r2SCAN+U run on LiTiVO4 (P4322, #95) finished: shear modulus = 73 GPa, Young's modulus = 185 GPa
r²SCAN run on MnTa4S8 (P63/mmc) finished: shear modulus = 51 GPa, Young's modulus = 125 GPa
r2SCAN+rVV10 run on Ga4Ge3O12 (P-1, #2) finished: shear modulus = 52 GPa, Young's modulus = 139 GPa
r2SCAN+U run on MnF6 (P-1, #2) finished: shear modulus = 7 GPa, Young's modulus = 17 GPa
r²SCAN run on ordered CdTe0.2S0.8 (I-4m2, #119) finished: bulk modulus = 56 GPa
r²SCAN run on HfIrGe (Pnma, #62), spin-restricted finished: volume = 16.4 Å³/atom
r2SCAN+U run on nickel arsenate (Cmce, #64) (remark: the magnetic order is undecided) finished: largest atomic moment = 1.71 μB, magnetisation = 0.17 T, lead of parallel spins over the best other order = -4 meV per magnetic atom
a learned potential, quasi-harmonic to first order, on a structure that the potential relaxed and DFT didn't run on beta-zinc tetraborate finished: thermal expansion along c at 300 K by a learned potential = 3.6 10⁻⁶/K
the RPA on the volume (on r2SCAN's orbitals) run on C15 ThRu2 finished: volume by the RPA = 18.83 Å³ per atom [observed: volume = 18.67 Å³/atom (diffraction)]
the RPA on the bulk modulus (on r2SCAN's orbitals) run on TiGeSb (P4/nmm) finished: bulk modulus by the RPA = 109 GPa
r²SCAN run on MoZn7 (Fm-3m) finished: bulk modulus = 118 GPa
LAK run on K2SiP2 (Ibam, #72) finished: magnetic moment = 0.00 μB/atom
HSE06 run on indium metaphosphate (Cc, #9) finished: calculated least direct gap = 6.67 eV
r2SCAN+rVV10 run on (100) Li4SnSe4 surface (Pnma, #62) finished: ionization potential = 5.42 eV
r²SCAN run on YNi5Ga7 (Imm2) finished: shear modulus = 73 GPa, Young's modulus = 185 GPa
r²SCAN run on Ti2Mn4Al3 (P-3m1, #164) finished: largest atomic moment = 3.13 μB, magnetisation = 0.00 T, size of the spin polarisation at Fermi level = 0.00 %